Ge1 Se1 Sn3 Te3 (space group R3m, no. 160), -3% biaxial strain in the (0001) plane by DFT-r2SCAN → volume per atom 31.1 A^3/atom
BaPbTi2O6 (space group Amm2), -0.8% uniaxial strain along [001] by MACE-MPA-0 (machine-learned potential) → volume per atom 13.2 A^3/atom
Bi2O2Te (space group I4/mmm) by DFT-PBE → volume per atom 20.9 A^3/atom
Al2 In1 N5 Sc2 (space group C2/c, no. 15) by PET-OMat-S (machine-learned potential) → volume per atom 10.7 A^3/atom
TiO2 (space group P6422) by DFT-PBEsol → volume per atom 19.7 A^3/atom [lab value: TiO2 (P42/mnm): volume = 10.41 Å³/atom (diffraction)]
Rh2 Si2 Th1 (space group I4/mmm, no. 139), +1.2% biaxial strain in the (100) plane by DFT-r2SCAN → volume per atom 17.3 A^3/atom
F1 Ta1 V1 (space group Cm, no. 8), +3% biaxial strain in the (001) plane by PET-OMAD-S (machine-learned potential) → volume per atom 13.9 A^3/atom
In2GaAlAs4 (space group Pmm2) by PET-MAD-S 1.6+D3(BJ) (machine-learned potential) → volume per atom 25.1 A^3/atom
Hf1 O6 Zr2 (space group I4/mmm, no. 139), at 1.5 GPa by DFT-PBEsol → volume per atom 10.7 A^3/atom
calcite-type ScBO3, +3.6% biaxial strain in the (0001) plane by DFT (LDA) → volume per atom 10.0 A^3/atom [lab value: unstrained ScBO3 (R-3c): volume = 9.93 Å³/atom (diffraction)]
Au1 C2 Mn1 O6 (space group R-3, no. 148) by MACE-MPA-0 (machine-learned potential) → volume per atom 11.7 A^3/atom
NbWS4 (space group P-6m2) by r2SCAN+rVV10 → volume per atom 18.8 A^3/atom
MgO (space group F-43m) by DFT-r2SCAN → volume per atom 11.8 A^3/atom [lab value: MgO (Fm-3m): volume = 9.34 Å³/atom (diffraction)]
N2 Nb1 Ta1 (space group P-6m2, no. 187), P-6m2 order with 25% unlike pairs by DFT-PBE → volume per atom 10.7 A^3/atom
Co3PdSi4 (space group R3) by GFN1-xTB (tight binding) → volume per atom 12.3 A^3/atom
wurtzite SiGe (space group P63mc), at 4 GPa by PET-OMat-S (machine-learned potential) → volume per atom 20.9 A^3/atom
Ge1 Si3 (space group P3m1, no. 156) by DFT (LDA) → volume per atom 20.0 A^3/atom
N2 Sc1 Y1 (space group I4_1/amd, no. 141) by DFT (LDA) → volume per atom 12.5 A^3/atom
rocksalt NaF (space group Fm-3m, no. 225), at 2 GPa by DFT-PBEsol → volume per atom 12.1 A^3/atom [lab value: NaF (Fm-3m) at ambient pressure: volume = 12.44 Å³/atom (303 K, diffraction)]
Ti2CN (space group R-3m), +1.6% uniaxial strain along [0001] by DFT-PBEsol → volume per atom 9.7 A^3/atom
Al3 As5 Ga2 (space group I-4m2, no. 119), +1.6% biaxial strain in the (001) plane by r2SCAN+D3(BJ) → volume per atom 22.9 A^3/atom
Mg14AlSb (space group P-6m2), -2.4% biaxial strain in the (10-10) plane by DFT-PBE → volume per atom 21.9 A^3/atom
CoSe (space group P63/mmc) by PET-OMat-S (machine-learned potential) → volume per atom 14.7 A^3/atom [lab value: volume = 15.12 Å³/atom (diffraction)]
L12 Fe3Ni, -3.6% biaxial strain in the (111) plane by PET-OMat-S (machine-learned potential) → volume per atom 9.8 A^3/atom
cubic perovskite CaSnO3 (space group Pm-3m, no. 221), at 2.5 GPa by BLYP → volume per atom 13.6 A^3/atom [lab value: CaSnO3 (Pm-3m) at ambient pressure: volume = 10.97 Å³/atom (diffraction)]
In1 Te1 (space group C2/m, no. 12) by PET-MAD-S 1.6+D3(BJ) (machine-learned potential) (remark: doubtful: it relaxed to a cell whose proportions differ from the given one's by over 8%) → volume per atom 32.4 A^3/atom [lab value: In1 Te1 (Fm-3m): volume = 29.22 Å³/atom (diffraction)]
La1 Zn1 (space group Pm-3m, no. 221) by DFT-PBE → volume per atom 26.6 A^3/atom [lab value: volume = 26.37 Å³/atom (diffraction)]
alpha-ZrNI (space group Pmmn) by PBE+D3(BJ) → volume per atom 23.9 A^3/atom
Hg1 S1 Te1 Zn1 (space group R3m, no. 160) by DFT-PBE → volume per atom 28.1 A^3/atom
B1 In1 P2 (space group R3m, no. 160) by DFT (LDA) → volume per atom 17.5 A^3/atom
Cd1 Zn2 (space group P6/mmm, no. 191) by DFT-r2SCAN → volume per atom 17.4 A^3/atom
wurtzite AlN (space group P6_3mc, no. 186), +1.5% biaxial strain in the (0001) plane by PET-OMAD-S+D3(BJ) (machine-learned potential) → volume per atom 10.5 A^3/atom [lab value: unstrained AlN (P63mc): volume = 10.43 Å³/atom (diffraction)]